Calculated properties

* TiHf2C3 [I4/mmm]: GGA-PBEsol V/N 12 Å³ per atom
* Sr2CuInO3S [P4/nmm], -0.8% biaxial strain in the (001) plane: GGA-PBEsol V/N 16 Å³ per atom
* Mg2Sb3As [C2]: rVV10 V/N 30 Å³ per atom
* Mo5Ta [C2/m]: r²SCAN V/N 16 Å³ per atom
* CBrN [Pmmn], at 2 GPa: rVV10 V/N 19 Å³ per atom
* GaAlIn3Sb5 [Cm]: r²SCAN V/N 33 Å³ per atom
* SnZrCa2N4 [P2/m]: r²SCAN V/N 13 Å³ per atom
* Na2K2SeTe [P4mm]: LDA V/N 29 Å³ per atom
* V2MgSe4 [C2/m]: r²SCAN (remark: doubtful: a missing or small moment may come from starting with too little spin, or none) V/N 19 Å³ per atom
* Y3MgC [Pm-3m]: HSE V/N 25 Å³ per atom
* ZnCdSeTe [I2_12_12_1]: GGA-PBEsol V/N 28 Å³ per atom
* InZnMg [F-43m]: r²SCAN V/N 22 Å³ per atom
* Bi2SrBa2 [P-3m1]: LDA V/N 42 Å³ per atom
* Cd2TlMn3Ti6 [Cmmm]: PET-OMat-S (machine-learned potential) V/N 16 Å³ per atom
* SnSi2Ge3 [P3m1]: AM05 V/N 24 Å³ per atom
* Ga4PAs2Sb [I-4]: GFN1-xTB (tight binding) V/N 25 Å³ per atom
* Sn2V6O [P-3m1]: MACE-MPA-0 (machine-learned potential) (remark: doubtful: it relaxed to a cell whose proportions differ from the given one's by over 8%) V/N 15 Å³ per atom
* Zn5Au [P-62m], at 7.5 GPa: PET-OMAD-S (machine-learned potential) V/N 13 Å³ per atom
* PbZnCdO4 [Imma]: PET-OMat-S (machine-learned potential) V/N 14 Å³ per atom
* In2Sr2O5 [C2/m]: PET-OMat-S (machine-learned potential) V/N 15 Å³ per atom; vs lab value: In2Sr2O5 (Ima2): volume = 15.46 Å³/atom (diffraction)
* BNbO4 [F-43m]: SOGGA11 V/N 18 Å³ per atom; vs lab value: BNbO4 (I41/amd): volume = 8.81 Å³/atom (diffraction)
* Tl2HSBr [P21/m], +1% uniaxial strain along [100]: GGA-PBEsol V/N 25 Å³ per atom
* Au2NaKS2 [Amm2]: MACE-MPA-0+D3(BJ) (machine-learned potential) V/N 25 Å³ per atom
* Ta3W6NbMo2 [Immm]: PET-OMat-S (machine-learned potential) V/N 17 Å³ per atom
* AuRb2F [Cmcm]: PET-MAD-S 1.6 (machine-learned potential) V/N 30 Å³ per atom
* CuScMg2 [I4/mmm]: BLYP V/N 20 Å³ per atom
* Ca2SrAs2 [P-3m1], +1.2% biaxial strain in the (0001) plane: optB88-vdW V/N 31 Å³ per atom
* ZrHfMgCaN4 [P2/m]: HSE V/N 12 Å³ per atom
* Sr2SSe [R-3m]: LDA V/N 27 Å³ per atom
* PdYP [P6_3/mmc], +3% biaxial strain in the (0001) plane: HSE V/N 19 Å³ per atom
* Al2TaTi [Pmmm]: GGA-PBEsol V/N 16 Å³ per atom
* PtLaSb [P6_3mc]: N12 V/N 24 Å³ per atom